First-principles data

When SrMnSb2 (P4/nmm) is calculated with PET-OMat-S (machine-learned potential), the atomic volume is 27.5 Å3/atom.

When rhombohedral K3Ag3SbAs (R3m) (under an applied pressure of 4.5 GPa) is calculated with HISS, the computed direct gap Eg,dir is 1.639 eV and the median ħω of optical transitions is 3.696 eV.

When cubic MnFe (Pm-3m) is calculated with r2SCAN, the density of states within about 0.2 eV of the Fermi energy is 1.178 states/eV per atom, the ⟨vF⟩ is 3.037 10⁵ m/s, the degree of spin polarisation around EF is -80.13 % and the maximum site-projected spin moment is 3.469 μB.

When tetragonal SrMnAs (P4/nmm) (under an applied pressure of 4.5 GPa) is calculated with PET-OMat-S (machine-learned potential), the C44 is 41.79 GPa, the VRH Poisson's ratio is 0.250, the polycrystalline P-wave velocity is 4.372 km/s, the polycrystalline shear wave velocity is 2.522 km/s and the ΘD (elastic) is 303.1 K.

When trigonal Co7Au2 (P-31m) is calculated with PBEsol+DMFT, the largest long-lived d-shell local moment in the paramagnetic state is 1.087 μB, the largest instantaneous d-electron local moment is 1.681 μB and the quasiparticle mass enhancement 1/Z is 2.692.

When RbO3I (R3m) is calculated with r2SCAN (remark: doubtful), the computed band gap is 3.18 eV. Experiment gives it a band gap of 4.0 eV (powder).

We ran SevenNet-l3i5 (machine-learned potential) on tetragonal EuAgTeF (P4/nmm) and found that its atomic volume is 22.7 Å3/atom.

When trigonal Ga4NP2As (P3m1) (ordered, space group P3m1, 10% unlike pairs) is calculated with r2SCAN, the computed band gap is 0.00 eV.

We ran PBEsol on monoclinic InAl5Sb6 (Pm) (+1% (001) biaxial strain) and found that its longest Sb–X distance (X = first-shell neighbor) is 2.808 angstrom and its strain perpendicular to the (001) plane is -0.575 %.

When monoclinic In4PbGe3Te4 (Pm) is calculated with r²SCAN+D3(BJ), the cell parameter a is 7.439 angstrom, the b lattice parameter is 4.283 angstrom, the lattice constant c is 12.61 angstrom, the D_calc is 5.882 g/cm³, the ⟨dNN⟩ is 2.685 angstrom and the conventional-cell β is 101.4 deg.

We ran LDA on orthorhombic C2H10N2O5 (P21212) and found that its computed band gap is 3.30 eV.

We ran SevenNet-0+D3(BJ) (machine-learned potential) on Ba5BiSbO2 (Cm) and found that its atomic volume is 33.8 Å3/atom.